Calculated properties

crystal; space group; system; functional; remark; V/N [Å³ per atom]; experimental value
platinum disulfide; P3̄m1; -; PBE+D3(BJ); -; 17.3; volume 18.26 Å³/atom (diffraction)
In3P2As; P3m1; -; DFT-LDA; -; 25.5; -
low cristobalite (silica); -; -1% uniaxial strain along [110]; GGA-PBE; -; 15.0; unstrained SiO2 (P41212): volume 14.11 Å³/atom (10 K, diffraction)
silicon; Ia3̄; at 4.5 GPa; SCC-DFTB (tight binding); -; 17.8; Si (Ia-3) at ambient pressure: volume 18.26 Å³/atom (diffraction)
AgInNCl; R3m; -; optB88-vdW; -; 18.1; -
Hf₂VNbSi₄; Pmmm; -; PET-MAD-S 1.6 (machine-learned potential); -; 16.0; -
B2 YZn; Pm3̄m; -; DFT-LDA; -; 20.9; volume 22.90 Å³/atom (diffraction)
Hf4Ni7Ge6; Im-3m; +0.8% uniaxial strain along [001]; MACE-MPA-0 (machine-learned potential); -; 14.6; -
In₂Ga₂AlP₅; R3m; -; GFN1-xTB (tight binding); -; 23.6; -
LaIrSi₃; I4mm; -3% biaxial strain in the (001) plane; optB88-vdW; -; 17.9; unstrained LaIrSi3 (I4mm): volume 17.99 Å³/atom (diffraction)
Bi₂TiAlO₆; P4/mmm; -; MACE-MPA-0 (machine-learned potential); -; 11.8; -
ordered Ge₀.₂₅Si₀.₇₅O₂; C2; -0.5% uniaxial strain along [010]; RPBE; -; 15.8; -
Mg₂SnSiN₄; I4̄; +0.8% uniaxial strain along [001]; PET-OMAD-S+D3(BJ) (machine-learned potential); -; 12.0; -
Ag3Cu5O4; Cm; -0.8% uniaxial strain along [001]; PET-MAD-S 1.6+D3(BJ) (machine-learned potential); -; 14.1; -
AgAl; Cmmm; -; GGA-PBE; -; 17.3; AgAl (R-3m): volume 17.18 Å³/atom (diffraction)
cubic indium nitride; -; -; PET-OMat-S (machine-learned potential); -; 16.1; InN (P63mc): volume 15.39 Å³/atom (diffraction)
Al₃V₃N₈; R3; -; PET-OMat-S (machine-learned potential); -; 11.6; -
ordered Al₀.₅Ga₀.₅F₃; R3̄; +1.5% biaxial strain in the (0001) plane; PBE+D3; -; 11.4; -
Mg₅ZnO₆; Cmmm; at 7.5 GPa; GGA-PBEsol; -; 9.0; -
AuAg₂In₃; Fmm2; -; GGA-PBEsol; -; 20.6; -
HfZrO4; Pc; -; MACE-MPA-0 (machine-learned potential); -; 12.0; -
InGaP2; Pmn21; -; GFN1-xTB (tight binding); -; 24.0; -
SrZrO₂Te; P4/mmm; -; r²SCAN+D3(BJ); -; 21.1; -
Ge₃Si₂C; Imm2; -; GGA-PBEsol; -; 17.6; -
In₂GeSiO₇; Cm; -1.5% biaxial strain in the (100) plane; r²SCAN; -; 12.3; -
MgCd2ZnSe4; P1; -; r²SCAN; -; 26.6; -
Ba2ZrTiO6; Amm2; -1% uniaxial strain along [100]; PET-MAD-S 1.6 (machine-learned potential); -; 14.0; -
copper disulfide; Pnnm; +1% uniaxial strain along [100]; PET-OMat-S (machine-learned potential); -; 16.7; unstrained CuS2 (P21): volume 15.50 Å³/atom (293 K, diffraction)
Ti₈Al₄CN₃; P3̄m1; -; PET-OMat-S (machine-learned potential); -; 13.5; -
Ta3VO10; Pm; +0.8% biaxial strain in the (001) plane; GGA-PBEsol; doubtful: the cells may differ in a second way, such as a distortion that only some of them made, so their differences needn't come from the stated change; 13.5; -
BaMnSb₂; I4/mmm; -; GGA-PBEsol; -; 30.3; volume 31.22 Å³/atom (diffraction)
spinel cadmium indate; Fd3̄m; -; GGA-PBEsol; -; 13.9; volume 13.75 Å³/atom (diffraction)